PET-MAD-S 1.6 (machine-learned potential) predicts that rhombohedral barium titanate in R3m, rhombohedral has a V/N of 13 Å3/atom. In the lab, BaTiO3 (R3m) shows a volume of 12.83 Å³/atom (diffraction).
PET-OMat-S (machine-learned potential) predicts that Hf2CN in C2/m, monoclinic (C2/m ordered phase) has a V/N of 12 Å3/atom.
r2SCAN meta-GGA predicts that ordered Sr0.5Ca0.5NbO3 in Imm2, orthorhombic has a V/N of 13 Å3/atom.
GGA-PBEsol gives Cs2HfCl6 in Fm-3m a V/N of 31 Å3/atom.
GGA-PBEsol predicts that D019 Ti3Ga (ε_biax = -0.75% in the (0001) plane) has a V/N of 16 Å3/atom. Experiment gives unstrained Ti3Ga (P63/mmc) a volume of 16.54 Å³/atom (diffraction).
GGA-PBE predicts that niobium nitride in Fm-3m, cubic has a V/N of 11 Å3/atom. In experiments on it, the volume is 10.52 Å³/atom (diffraction).
SevenNet-0 (machine-learned potential) predicts that PbSrRu2O6 in P4mm, tetragonal has a V/N of 13 Å3/atom.
rev-vdW-DF2 gives TaSi3C2Ge2 in P3m1, trigonal a V/N of 15 Å3/atom.
DFT-LDA predicts that Cd4Hg2SSe5 in P3m1 (-1% uniaxial strain along [0001]) has a V/N of 27 Å3/atom.
PET-OMat-S (machine-learned potential) gives cesium manganese chloride in R-3m, rhombohedral (remark: not the ground state) a V/N of 29 Å3/atom. Measurements on it find a volume of 27.94 Å³/atom (diffraction).
GGA-PBEsol gives PtCoOSe in R3m, rhombohedral a V/N of 14 Å3/atom.
GFN1-xTB (tight binding) predicts that Al4NAs3 in Pmm2, orthorhombic has a V/N of 19 Å3/atom.
SevenNet-0 (machine-learned potential) gives Ga2YN3 in Immm, orthorhombic a V/N of 11 Å3/atom.
PET-MAD-S 1.6 (machine-learned potential) gives PtMgSe2 in C2/m a V/N of 21 Å3/atom.
GGA-PBE predicts that AgPb3 in I4/mmm, tetragonal (ε_biax = +1.5% in the (100) plane) has a V/N of 29 Å3/atom.
GGA-PBEsol gives Mg2ZnO3 in I4/mmm, tetragonal (ε_biax = -0.75% in the (001) plane) a V/N of 9 Å3/atom.